First-principles data

| Compound | Space group | Case | experiment | Functional | Result |
|---|---|---|---|---|---|
| C15 LaRh2 | Fd-3m | - | - | r2SCAN+SOC | enthalpy of formation -0.7 eV atom⁻¹ |
| A15 Zr3Sn | #223 | - | - | GGA-PBEsol | B0 112 GPa |
| ordered In0.5Ga0.5N | #156 | (0001) in-plane biaxial strain of -1.2% | - | GGA-PBEsol | longitudinal wave velocity of the polycrystalline aggregate 6.242 km s⁻¹; isotropic aggregate VS 3.269 km s⁻¹; Debye temperature from elastic constants 461.4 K |
| TiNbCN | #123 | - | TiNbCN (alloy, Fm-3m): Poisson's ratio 0.22 (sound velocity) | r²SCAN | orientation-averaged ρλ product 7.085 10⁻¹⁶ Ω m²; ρ0λ within the basal plane 7.258 10⁻¹⁶ Ω m²; out-of-plane (c-axis) ρλ product 6.762 10⁻¹⁶ Ω m²; Poisson's ratio (Hill) 0.228; longitudinal wave velocity of the polycrystalline aggregate 9.243 km s⁻¹; isotropic aggregate VS 5.485 km s⁻¹ |
| ordered Al0.25In0.75 | #139 | - | - | DFT-LDA | electronic density of states near the Fermi level (within about 0.4 eV) 0.412 states/eV per atom |
| TaN | P63/mmc | - | - | GGA-PBEsol | out-of-plane (c-axis) ρλ product 16.50 10⁻¹⁶ Ω m²; energy relative to the WC-type phase 210.2 meV/atom |
| InBNSb | #160 | - | - | GGA-PBEsol | elastic modulus C33 218.3 GPa; elastic modulus C44 32.01 GPa; ħω_p (directional average) 2.308 eV; orientation-averaged ρλ product 49.74 10⁻¹⁶ Ω m²; ρ0λ within the basal plane 40.91 10⁻¹⁶ Ω m²; Poisson's ratio (Hill) 0.284 |
| boron phosphide | #225 | - | BP (F-43m): volume 11.77 Å³/atom (diffraction) | SevenNet-l3i5 (machine-learned potential) | V/N 11 Å³/atom |